Calculated properties

hexagonal Ga3NiTa5 (P63/mcm)
functional: r2SCAN+rVV10
heat of formation: -0.28 eV per atom

tetragonal FeCaAs2 (P4/nmm)
functional: r2SCAN meta-GGA
volume: 20.0 Å³ per atom

chalcopyrite magnesium silicon phosphide
functional: r2SCAN meta-GGA
volume: 20.9 Å³ per atom
expt.: volume = 20.65 Å³/atom (diffraction)

monoclinic europium orthotantalate (C2/c)
functional: the Hubbard-I limit (on PBEsol, with multiplets scaled to measurement)
ΔCT (occupied bands → 4f states): 3.5 eV
Ln valence from DFT+Hubbard-I: 3

hexagonal In5Ni9 (P-6m2)
functional: r2SCAN meta-GGA
ρ: 9.05 g/cm3
energy relative to competing phases: 45 meV atom⁻¹
cohesive energy Ec: 3.96 eV per atom
DOS at the Fermi level: 0.60 per eV per atom

gallium arsenide
functional: r2SCAN+rVV10
theoretical minimum direct band gap: 1.03 eV
expt.: band gap = 1.35 eV (ZnS type, 298 K)

monoclinic Sc2B3C9 (Pm)
functional: DFT (PBE)
heat of formation: -0.23 eV per atom

rhombohedral Pt5ThSb (R-3m)
functional: r2SCAN meta-GGA
heat of formation: -0.80 eV per atom

picotpaulite (Fe2TlS3)
functional: r2SCAN meta-GGA
ρ: 5.02 g/cm3
energy relative to competing phases: -20 meV atom⁻¹
expt.: Fe2TlS3 (picotpaulite): density = 5.23 g/cm³

tetragonal AlLiRb2F6 (P4/mmm)
functional: r2SCAN0
volume: 13.6 Å³ per atom

triclinic Mo10Ag6O33 (P-1)
functional: r2SCAN+rVV10
incompressibility: 73 GPa

tetragonal AgNaS (P4222)
functional: r2SCAN meta-GGA
net magnetic moment μ: 0.00 μB per atom